First-principles data

With PET-OMat-S (machine-learned potential), we obtain for Pb2MgMoO6 (space group I4/m) (-3% biaxial strain in the (001) plane) a strain energy of 13.31 meV per atom and a half-trace of the in-plane stress tensor (compression negative) of -5.646 GPa. With GFN1-xTB (tight binding), we obtain for Si3CGe2 (space group Cm, No. 8) (+2% isotropic strain within the (010) plane) a mean atomic volume of 19.0 A^3/atom. Calculations on a 2D sheet of WMoSe4 (biaxial in-plane strain ε = +4%) with HSE03 yield a calculated E_g^dir of 1.391 eV. With DFT-PBEsol, we obtain for PdNiAg2 (space group Pmmm, No. 47) (ferromagnetic (001) planes stacked antiferromagnetically) a largest atomic spin magnetic moment of 0.322 μB. With PET-OMat-S (machine-learned potential), we obtain for ZrHfCl6 (space group P-31m, No. 162) (remark: doubtful: it includes the strain energy of another functional's geometry) a formation energy per atom of -1.93 eV/atom. With DFT-PBE, we obtain for WTa3N4 (space group P2/m, No. 10) (using the WMo3N4 cell parameters) a D(E) averaged from about 0.2 eV below to about 0.2 eV above E_F of 0.334 states/eV per atom. With HSE06@PBE, we obtain for CdZnSSe (space group P3m1, No. 156) a calculated E_g^dir of 2.013 eV. In experiments on Cd0.5Zn0.5S0.5Se0.5 (wurtzite, P63mc), the band gap is 2.45 eV (film, 300 K, optical transmission). Calculations on Sn2Ge2Se3Te (space group Pm, No. 6) with GW (G₀W₀@PBE) yield a calculated E_g^dir of 0.948 eV. Calculations on InGaAl2As2Sb2 (space group C2, No. 5) with DFT-PBE yield a formation energy per atom of -0.24 eV/atom. With PBE+D3, we obtain for GeSiO4 (space group Cmmm, No. 65) (+3% isotropic strain within the (001) plane) a calculated E_g^dir of 2.247 eV. Calculations on Pb2SnSe3 (space group P-3m1, No. 164) with DFT-PBE yield a mean atomic volume of 29.3 A^3/atom. Calculations on Al5Co2MnPtNi (space group Pm, No. 6) with DFT-PBEsol yield a mean atomic volume of 12.1 A^3/atom. Calculations on PdB3P3 (space group Amm2) with DFT (LDA) yield a D(E) averaged from about 0.2 eV below to about 0.2 eV above E_F of 0.150 states/eV per atom. Calculations on LuScO2Br2 (space group P4mm, No. 99) with DFT-HSE06 yield a calculated E_g^dir of 5.149 eV. With DFT-PBEsol, we obtain for TaNbO5 (space group P2_1/m, No. 11) (-4.5% isotropic strain within the (001) plane) a mean atomic volume of 13.1 A^3/atom. With DFT-PBE, we obtain for KI (space group Pm-3m, No. 221) a D_calc of 3.375 g cm⁻³, an average distance from each atom to its closest neighbor of 3.757 Å, a cell length a of 4.339 Å and an average K-site bond length (8 nearest neighbors) of 3.757 Å. As measured, KI (cubic, Fm-3m) has a density of 3.12 g/cm³ (298 K). Calculations on HfSi3O8 (space group C2/m) (+1.5% shear strain between [010] and [100]) with DFT-PBEsol yield a strain energy of 1.140 meV per atom and a shear stress component of 2.744 GPa. With MACE-MPA-0 (machine-learned potential), we obtain for RuCo11 (space group Pmm2, No. 25) a mean atomic volume of 11.2 A^3/atom. With PET-OMAD-S (machine-learned potential), we obtain for Zn2MgBr6 (space group P-3m1) a formation energy per atom of -0.91 eV/atom. With rVV10, we obtain for Sc2Ge2S5 (space group P-3m1, No. 164) a stiffness matrix element C13 of 21.95 GPa, a stiffness matrix element C33 of 63.11 GPa and a stiffness matrix element C44 of 13.86 GPa. With DFT-PBEsol, we obtain for Al2O3 (space group R-3, No. 148) (+1.6% isotropic strain within the (0001) plane) a cell length a of 4.910 Å, a cell length c of 13.39 Å, a D_calc of 3.634 g cm⁻³, an average distance from each atom to its closest neighbor of 1.879 Å, a smallest first-neighbour distance of oxygen of 1.864 Å and a longest O bond length in the first coordination shell of 2.032 Å. As measured, unstrained Al2O3 (R-3c) has a density of 3.96 g/cm³ (ceramic, sintered). Calculations on a 2D sheet of WSe2 (biaxial in-plane strain ε = +0.5%) with r2SCAN+rVV10 yield an EA of 3.74 eV. With DFT-PBEsol, we obtain for MgZnSn4O10 (space group Amm2, No. 38) (remark: doubtful: it includes the strain energy of another functional's geometry) a formation energy per atom of -1.81 eV/atom. With DFT-PBEsol, we obtain for Na2CO3 (space group C2/m) (-1.5% biaxial strain in the (001) plane) a calculated energy band gap of 3.96 eV. Calculations on Mg2SeTe (space group R3m, No. 160) with DFT-r2SCAN yield a D_calc of 3.545 g cm⁻³, an average distance from each atom to its closest neighbor of 2.634 Å, a cell length a of 4.384 Å, a cell length c of 21.55 Å and an average Mg-site bond length (4 nearest neighbors) of 2.691 Å. With DFT-r2SCAN, we obtain for a 2D sheet of Sn2S3Te (using the W2S3Te cell parameters) (remark: doubtful: the cells may differ in a second way, such as a distortion that only some of them made, so their differences needn't come from the stated change) a WF of 4.62 eV. With PET-OMAD-S (machine-learned potential), we obtain for beta-quartz SiO2 (-2.4% isotropic strain within the (0001) plane) a mean atomic volume of 13.6 A^3/atom. In the lab, unstrained SiO2 (P6222) shows a volume of 13.23 Å³/atom (diffraction). Calculations on RhAl3 (space group Pm-3m, No. 221) (uniaxial strain ∥ [111]: -1%) with revTPSS yield a D(E) averaged from about 0.2 eV below to about 0.2 eV above E_F of 0.307 states/eV per atom, a Fermi-surface average of v_F of 6.158 10⁵ m/s, a strain energy of 0.837 meV per atom and a longitudinal stress in uniaxial tension (+) or compression (−) of -1.921 GPa. With SCAN, we obtain for NbW (space group Pm-3m, No. 221) a mean atomic volume of 16.7 A^3/atom. Calculations on GeCSi2O8 (space group C2, No. 5) with DFT-PBE yield an electron band mass of 0.63 m₀. With SevenNet-0 (machine-learned potential), we obtain for LaYCo4P4 (space group C2/m, No. 12) (remark: without LO-TO splitting) a highest Γ-point phonon frequency of 346 1/cm. With DFT-r2SCAN, we obtain for SrCu2Sb2 (space group P-3m1, No. 164) a D_calc of 6.163 g cm⁻³, an average distance from each atom to its closest neighbor of 2.736 Å, a cell length a of 4.455 Å, a cell length c of 7.184 Å and an average Cu-site bond length (4 nearest neighbors) of 2.596 Å.